Calculated properties

With BEEF-vdW, we obtain for NaKPH [P3m1, No. 156] (+1.5% [112̄0] uniaxial strain) a cell volume per atom of 24.5 Å3/atom. Experimentally, unstrained Zn3V2O8 (Cmce) has a band gap of 2.96 eV (powder, UV-vis absorption edge with integrating sphere). Calculations on Zn₃V₂O₈ (trizinc divanadate) [R3̄m, No. 166] (+2% biaxial strain parallel to (0001)) with LDA yield a theoretical direct gap E_g,dir of 2.961 eV. Experimentally, Pd3Co (phase not stated) at ambient pressure has a saturation moment per atom of 0.85 μB (extrapolated to 0 K and infinite field, magnetic induction). Calculations on Pd₃Co [R3̄m, No. 166] (P = 15 GPa) with GGA-PBEsol yield a magnetization M of 0.71 Bohr magnetons per atom. Calculations on Ti3CrAl2C2 [P3m1] with vdW-DF (remark: doubtful: the average over energy may be far from the value at the Fermi level itself, and can even change the other way) yield a DOS within ~0.2 eV of E_F of 0.454 states/eV per atom. Calculations on Cu₉Pd₂Pt [P4/mmm, No. 123] (-1% [100] uniaxial strain) with r²SCAN yield a theoretical electronic band gap of 0.00 eV. Calculations on CuRuTi [I4mm, No. 107] with GGA-PBEsol yield a ΔE_f of -0.24 eV per atom. With GGA-PBEsol, we obtain for Cr3Sn [Pm-3n] a cell volume per atom of 13.2 Å3/atom. Calculations on Ac₂SiI₂ [P3̄m1, No. 164] (-1% biaxial strain parallel to (0001)) with rev-vdW-DF2 yield a strain energy of 1.539 meV atom⁻¹ and a ⟨σ_∥⟩ (tension positive) of -0.605 GPa. With LDA, we obtain for C₃H₉ClSi [P2₁/m, No. 11] a theoretical direct gap E_g,dir of 6.513 eV. Calculations on Al₂AgPd₆ [Fmmm, No. 69] with r²SCAN yield a cell volume per atom of 14.8 Å3/atom. Calculations on InGaZnO₄ (indium gallium zinc oxide) [R3m, No. 160] with GGA-PBEsol yield a ΔE_f of -1.70 eV per atom. With r²SCAN, we obtain for BaEr₂CuO₅ (Er-211) [Immm, No. 71] a magnetization M of 0.68 Bohr magnetons per atom. With rigid-ion Morse (force field), we obtain for SrCu2O2 [I41/amd] (remark: doubtful: it relaxed to a cell whose proportions differ from the given one's by over 8%) a cell volume per atom of 13.7 Å3/atom. Calculations on Sn₄In₂CuAu [P3m1, No. 156] with LDA yield a theoretical electronic band gap of 0.00 eV. With HISS, we obtain for Ni₂AgIO₆ [R3, No. 146] (+2% biaxial strain parallel to (0001)) (remark: not the ground state) a theoretical electronic band gap of 3.26 eV. Calculations on PbNi₃ [Pm3̄m, No. 221] with PET-OMat-S (machine-learned potential) yield a ΔE_f of 0.15 eV per atom. Calculations on Al₅IrCoTa [Pmm2, No. 25] with GGA-PBEsol yield a ΔE_f of -0.40 eV per atom. With TM, we obtain for TiSe₂ (titanium(IV) selenide) [Pnma, No. 62] (remark: doubtful: it includes the strain energy of another functional's geometry) a ΔE_f of -1.10 eV per atom. With SevenNet-0+D3(BJ) (machine-learned potential), we obtain for Cu₂ScLuO₂Se₂ [P4mm, No. 99] (-4.5% [110] uniaxial strain) a cell volume per atom of 14.5 Å3/atom. Calculations on AuLi₃I₄ [Amm2, No. 38] (using the Li₃AgI₄ cell parameters) with r²SCAN yield an electron band mass of 0.27 mₑ. With GGA-PBEsol, we obtain for MoW₄TaC₆ [P3m1, No. 156] a theoretical electronic band gap of 0.00 eV. With r²SCAN, we obtain for Pd₇W [I4/mmm, No. 139] (P = 4.5 GPa) a volumetric strain of -2.038 %. With MACE-MPA-0 (machine-learned potential), we obtain for Sr2Cu2SiGe5 [Amm2] a G_Hill of 19.97 GPa, an isotropic Young's modulus in the Voigt–Reuss–Hill (VRH) scheme of 53.46 GPa, a VRH Poisson's ratio of 0.339, a v_L (polycrystal) of 3.797 km s⁻¹, a transverse sound velocity v_t of the polycrystalline aggregate of 1.876 km s⁻¹ and a Debye temperature (elastic) of 229.8 K. Measurements on LaCrO3 (R-3c) find a volume of 11.79 Å³/atom (diffraction). With GGA-PBEsol, we obtain for rhombohedral perovskite lanthanum orthochromite a cell volume per atom of 11.4 Å3/atom. With r²SCAN, we obtain for Ti₃GeO [Pm3̄m, No. 221] (using the Ti₃PbO cell parameters) a DOS within ~0.2 eV of E_F of 0.690 states/eV per atom, a spin polarization near the Fermi level of -9.31 %, a G_Hill of 58.31 GPa, an isotropic Young's modulus in the Voigt–Reuss–Hill (VRH) scheme of 140.2 GPa, an elastic stiffness coefficient c11 of 172.3 GPa and an elastic stiffness coefficient c12 of 31.34 GPa. With GGA-PBEsol, we obtain for Gd2AgZn [P4/mmm] (+2% biaxial strain in the (001) plane, other dimensions held) a DOS within ~0.2 eV of E_F of 0.935 states/eV per atom, a Fermi-surface average of v_F of 2.668 10⁵ m/s, a spin polarization near the Fermi level of -1.97 %, a largest atomic spin magnetic moment of 7.126 μ_B, a strain energy of 8.106 meV atom⁻¹ and a ⟨σ_∥⟩ (tension positive) of 2.684 GPa. Calculations on CrIrGa [P3m1] with r²SCAN yield an elastic stiffness coefficient c13 of 93.13 GPa, an elastic stiffness coefficient c33 of 328.1 GPa, an elastic stiffness coefficient c44 of 60.95 GPa, a largest atomic spin magnetic moment of 3.291 μ_B, a VRH Poisson's ratio of 0.354 and a v_L (polycrystal) of 4.611 km s⁻¹. With N12, we obtain for V₂CAs₂ [R3̄m, No. 166] (remark: doubtful: the average over energy may be far from the value at the Fermi level itself, and can even change the other way) a DOS within ~0.2 eV of E_F of 0.690 states/eV per atom. Calculations on RhTiP [Pnma, No. 62] with GGA-PBEsol yield a lowest zone-center optical phonon frequency (negative if imaginary) of 106.3 cm-1. Calculations on Ca3PtPd8 [R-3m] with HSE yield a theoretical electronic band gap of 0.00 eV. With BEEF-vdW, we obtain for CdZnRu₂Cr [Pmmn, No. 59] a DOS within ~0.4 eV of E_F of 0.828 states/eV per atom. Calculations on ZnCd₄S₅ [I4̄m2, No. 119] (-2.4% biaxial strain parallel to (001)) with BEEF-vdW (remark: doubtful) yield an extinction coefficient k at 589 nm of 0.272.